tungsten hafnium oxide WHfO4 [No. 65]; PBE; density 9.690 g/cm³; mean distance to the nearest neighbour 2.045 Å; lattice constant a 6.820 Å; lattice constant b 6.997 Å; lattice constant c 3.062 Å; mean distance from the Hf site to its 6 nearest neighbours 2.080 Å
hafnium niobium nitride HfNb3N4 [No. 166], at a pressure of 8 GPa; r²SCAN; density of states within about 0.2 eV of the Fermi level 0.369 states/eV per atom
manganese silicide MnSi2 [No. 140]; PBE; volume 12.5 Å³ per atom
Sc5InN6 [P2/m], -1% uniaxial strain along [010]; PBE; lattice constant a 5.581 Å; lattice constant b 3.187 Å; lattice constant c 7.876 Å; density 5.023 g/cm³; mean distance to the nearest neighbour 2.242 Å; shortest distance from N to its first shell of neighbours 2.218 Å
vanadium manganese nitride VMn3N [No. 221]; PBE; energy of formation -0.28 eV per atom
MoAsBr [No. 187]; PBEsol; density of states within about 0.2 eV of the Fermi level 0.937 states/eV per atom
H2HfTeO6 [R-3]; PBE; density 7.211 g/cm³; mean distance to the nearest neighbour 1.571 Å; lattice constant a 4.686 Å; lattice constant c 14.68 Å; mean distance from the Te site to its 6 nearest neighbours 1.958 Å
GeSb2S4 [No. 166]; LAK; volume 24.7 Å³ per atom
LiNbO3-type MgTiO3; PBEsol; volume 10.2 Å³ per atom [lab value: MgTiO3 (R-3): volume = 10.25 Å³/atom (diffraction)]
Cd2SeTe [No. 115]; GW (G0W0@PBEsol); calculated band gap 1.03 eV
Mo-Ru-Al compound MoRu2Al [No. 225]; optB88-vdW; lowest optical phonon at the zone centre (negative if imaginary) 135.8 cm⁻¹
Li4CS6O [No. 157]; PBE+D4; volume 15.2 Å³ per atom
HfTi3CN [Amm2], -3% uniaxial strain along [100]; PBEsol; volume 13.0 Å³ per atom
MoSSe [P-6m2]; PBE0; calculated smallest direct gap 1.972 eV
tetragonal La2CoO4 [No. 139], +2% strain applied along the [100] axis; PW91; calculated band gap 0.00 eV
zinc-blende CdS [No. 216]; PBEsol; calculated smallest direct gap 1.012 eV [lab value: band gap = 2.4 eV (zincblende, 300 K, direct)]
hafnium titanium oxide Hf3TiO8 [No. 121]; PW91; calculated smallest direct gap 3.524 eV
TaVCSi [R3m]; PBEsol; density of states within about 0.2 eV of the Fermi level 0.885 states/eV per atom; mean Fermi velocity 3.555 10⁵ m/s
NaLiPd6 [C2/m], -2% biaxial strain in the (001) plane; r²SCAN; lattice constant a 8.689 Å; lattice constant b 3.807 Å; lattice constant c 7.947 Å; density 9.367 g/cm³; mean distance to the nearest neighbour 2.705 Å; shortest distance from Li to its first shell of neighbours 2.690 Å
Ni-Cu compound NiCu5 [No. 12], +2% (001) biaxial strain, out-of-plane dimension fixed; r²SCAN; mean distance to the nearest neighbour 2.527 Å; shortest distance from Ni to its first shell of neighbours 2.523 Å; longest distance from Ni to its first shell of neighbours 2.567 Å
SbNbC2, isolated sheet, uniaxial strain of -1.2% in the sheet plane, transverse to the shortest primitive vector; PBE+SOC; hole mass (harmonic mean over directions) 0.634 m_e
Cd3HgS2Se2 [Pmm2]; Stillinger-Weber (force field); volume 26.3 Å³ per atom
gallium aluminum phosphide Ga3AlP4 [No. 156]; LDA; mean electron mass 0.29 electron masses
SrMn2As2 [P-3m1]; WC (remark: not the ground state); net moment 0.94 μB per atom